Simulation summary

At the VASP (PBE) level, the C dopant in Al₁₂Ga₂₄N₃₆ shows a defect energy level relative to the valence band maximum of 0.6267 eV, a hole capture barrier ΔE_b of 0.117 eV and a temperature of the DLTS peak maximum of 277 K. According to r²SCAN, HfO2: the (−111) surface of monoclinic HfO2 with 1 C, 2 F and 3 H added, structure 97c7a8 has an energy referenced to the starting point of -1.83 eV. At the r²SCAN level, Ni3Sn-type lanthanum trialuminide shows a total magnetic moment per atom of 0.00 μB/atom. According to r²SCAN, La₃Co₄Ge₂Si₂ in I4/mmm has a mean atomic volume of 18.9 Å^3/atom. In experiments on SmF3 (Pnma), the formation enthalpy is -1669 kJ/mol, or -4.325 eV/atom (298.15 K, calorimetry). At the r²SCAN level, SmF3 in Pnma shows a formation energy of -4.49 eV/atom. At the r²SCAN level, PrCoGe in P4/nmm (no spin) shows a ρ of 7.55 g/cm^3 and a N(E_F) of 0.771 per eV per atom. At the r2SCAN+rVV10 level, a (0001)-oriented surface of HfW₂O₈ (hafnium tungstate) in P3̄m1 (against: GaAs) shows a semilocal ionisation potential IP = E_vac − E_V of 9.42 eV and a CBM depth below vacuum (semi-local functional) of 5.27 eV. At the GGA-PBE level, hydrogen in tungsten with 20000 ppm of tantalum at 500°C shows a migration energy of 0.159 eV and a binding energy at the trapping site of 0.111 eV. At the HSE (33% exact exchange) defect energies in mass action level, GaP doped to 10^17.2 cm⁻³ with zinc, grown at 500 °C in 10^−2 bar of hydrogen with the anion chemical potential a fraction 0 of the way from the anion-poor to the anion-rich limit, and subsequently annealed at 500 °C shows a log₁₀ of the valence-band hole concentration in cm⁻³ of 17.07. At the VASP (PBEsol with hybrid band edges) level, GaAs:Be ([Be] = 10^18.45 cm⁻³, growth temperature 1000 °C, anion share 0.65) shows a log₁₀ of the valence-band hole concentration in cm⁻³ of 18.45, a log10 of the compensating charge density in cm⁻³ of 16.35 and a dopant supersaturation of -1.05 eV. According to r2SCAN+D4, YHS in P2₁3 has a ρ of 3.84 g/cm^3 and an energy above the convex hull of competing phases of 151 meV/atom. At the VASP (PBEsol, Makov-Payne) level, the Sn dopant in Al₂₄Ga₂₄N₄₈ shows a (+/−) transition level depth of -0.288 eV and an effective correlation energy U of 0.662 eV. According to r²SCAN, ThGeTe in P4/nmm has a formation energy of -1.10 eV/atom. According to r2SCAN+D4, PbFCl-type yttrium oxychloride has a total magnetic moment per atom of 0.00 μB/atom. According to GGA-PBEsol, NaSi₃BO₈ in P1̄ has a calculated minimum direct energy gap of 5.25 eV. At the r²SCAN level, the FeSi-type osmium monosilicide (100) surface shows a work function φ of 4.81 eV. At the r2SCAN+rVV10 level, Cs₂Cu₄O₃ in C2/m shows a mean atomic volume of 21.9 Å^3/atom. According to r²SCAN, ZnIrF6 in R-3 has a calculated band-gap energy of 0.48 eV. At the optB86b-vdW level, TlGaF₆ in P312 shows a mean atomic volume of 13.3 Å^3/atom. As measured, TiO2 (anatase, I41/amd) has an electron mass of 1 m_e (single crystal) and a hole mass of 0.8 m_e (298 K). At the r2SCAN+rVV10 level, TiO₂ (titanium dioxide) in P4₂/nmc shows an electron density-of-states effective mass of 1.23 m_e, a lightest principal electron mass of 0.60 m_e, an electron effective mass in the heaviest direction of 6.05 m_e, a CB to CB+1 separation ΔE at the CBM k-point of 0.46 eV, a density of states effective mass of holes m_dh of 6.81 m_e and a minimum eigenvalue of the hole effective-mass tensor of 1.40 m_e. At the VASP (PBEsol) level, germanium (dopant: aluminum, concentration: 10^20.07 atoms/cm³, growth temperature: 850 °C) (remark: in holes, at the solubility limit) shows a log10 of the doping limit in cm⁻³ of 20.77. At the GGA-PBE level, NiAs-type IrSn in P6₃/mmc shows a ρ of 12.96 g/cm^3, an energy above the convex hull of competing phases of 0 meV/atom, a cohesive energy of 5.46 eV/atom and a N(E_F) of 0.42 per eV per atom. At the r²SCAN level, ordered Cs₀.₅Li₁.₅Pt₃ in P6/m shows a mean atomic volume of 19.2 Å^3/atom. According to r²SCAN, Sc₃Sn₇ in Cmmm has a formation energy of -0.38 eV/atom. According to r2SCAN+D4, Li₄OI₂ in I4/mmm has a ρ of 3.80 g/cm^3 and an energy above the convex hull of competing phases of 29 meV/atom. According to r2SCAN+rVV10, Sc₃TiAs₄ in Pm3̄m has a ρ of 5.16 g/cm^3, an energy above the convex hull of competing phases of 49 meV/atom and a cohesive energy of 5.16 eV/atom. At the GGA-PBEsol level, Ni₃₁Ge₅Si₇ in P321 shows a ρ of 8.44 g/cm^3 and a N(E_F) of 0.64 per eV per atom. According to VASP (PBEsol with hybrid band edges), BP:Si ([Si] = 10^19.05 cm⁻³, growth temperature 1100 °C, anion share 0.4) has a log₁₀ of the valence-band hole concentration in cm⁻³ of 18.24, an acceptor ionization energy E_A of 0.0826 eV, a log10 of the compensating charge density in cm⁻³ of 18.56 and a dopant supersaturation of 0.115 eV. According to our DFT code (r2SCAN), ZnSe:Li ([Li] = 10^17.33 cm⁻³, growth temperature 1000 °C, anion share 0.98) has a log₁₀ of the valence-band hole concentration in cm⁻³ of 18.07, a log10 of the compensating charge density in cm⁻³ of 15.04 and a dopant supersaturation of -1.21 eV. At the DFT code (r2SCAN, Freysoldt) level, N (CN = 4) adjacent to Nb in HfO₂ (thickness 5 nm, 3.5 nm SiO₂ underlayer) shows a binding energy of 0.751 eV, a memory window ΔV_th of 2.60 V, a log₁₀(retention time/s) of 5.27 and a log10 of the erase time in seconds of -4.84. According to RPBE, Pt-covered Ru(0001) held at 260 °C under 10000 Pa has a minimum energy change for swapping with a second-layer atom of 0.93 eV, an O + H activation energy E_a of 0.73 eV and a barrier for the reaction of OH with atomic hydrogen of 0.31 eV. According to r²SCAN, Rb₂BaZnF₆ in P2₁ has a total magnetic moment per atom of 0.00 μB/atom.